Calculated properties

1. Si3GeO8 in C2: MACE-MPA-0 (machine-learned potential) energy of mixing ΔE_mix (reference states: SiO2 and GeO2, both in space group P41212) 3.986 meV atom⁻¹
2. copper gallium disulfide (CuGaS2) in Pmn21, No. 31: r²SCAN+D3(BJ)-ATM average volume per atom 19 Å³ per atom [measured: CuGaS2 (I-42d): volume = 18.75 Å³/atom (diffraction)]
3. ScAlN2, (110) film, about 8 Å thick ({100} on the underlying cubic axes), with Ga for the outermost Sc: RPBE E_vac − E_CBM 3.4 eV
4. Sn2SeTe in C2/m, sheet, 1 layer: HSE06@PBE computed band-gap energy 1.0 eV
5. wurtzite AlN in P63mc, (10-10) surface, 13.5 Å film: GGA-PBEsol ionization potential (IP) 5.7 eV [measured: AlN (P63mc): ionisation energy = 9.5 eV (air-exposed epitaxial film, unchanged after sputter and anneal, synchrotron ARUPS)]
6. ordered In0.5Ga0.5Se in P63mc, No. 186: r²SCAN+rVV10 electron effective mass 0.11 m_e
7. YSc (11-20) surface in P-6m2, No. 187, 5.2 Å film: LDA (remark: doubtful: it includes the strain energy of another functional's geometry) specific surface energy 1.3 J m-2
8. Rh2CoNiTi2Al2 in Cmmm: LDA (remark: doubtful: it includes the strain energy of another functional's geometry) ΔH_f -0.7 eV/atom
9. LiNbS3 (11-20) surface in R-3, No. 148, 6.1 Å film: GGA-PBEsol mean nearest-neighbor separation 2.328 Å, height difference between the highest and lowest nuclei in the film 5.982 Å, min. internuclear distance 2.195 Å
10. HfSnS3Se in P3m1, No. 156: GGA-PBEsol computed width of the largest electronic gap close to E_F 0.446 eV, computed energy of the lowest unoccupied state relative to the highest occupied state 0.446 eV
11. ordered Sc0.5In0.5N in P3m1, No. 156, neutral native N interstitial (N_i), 36-atom cell: LDA net spin magnetisation per cell 1 μB, largest local magnetic moment (spin contribution) 0.364 μB
12. SrCaAu4O8 in I-4, No. 82, neutral vacancy on the O sublattice (V_O) (site 2 of 2), 28-atom cell: HSE06@PBE computed width of the largest electronic gap close to E_F 2.237 eV, computed energy of the lowest unoccupied state relative to the highest occupied state 2.237 eV
13. germanium(IV) nitride (Ge3N4) in I-43d, No. 220, neutral vacancy on the N sublattice (V_N), 28-atom cell: PBE+D3 net spin magnetisation per cell 0.924 μB, largest local magnetic moment (spin contribution) 0.107 μB
14. ordered TiGe0.25Si1.75 in C2, No. 5: GGA-PBE density of electronic states g(E) within roughly 0.4 eV on either side of the Fermi level 0.362 states/eV per atom
15. IrNiGe2 (100) surface in Pmn21, No. 31, 5.4 Å film: GGA-PBE work function 4.7 eV
16. Hf2ZrTiO8 in Cmm2, No. 35, neutral interstitial Li atom (Li_i), 24-atom cell, from the pure elements: GGA-PBEsol (remark: doubtful: it includes the strain energy of another functional's geometry) formation enthalpy -0.9 eV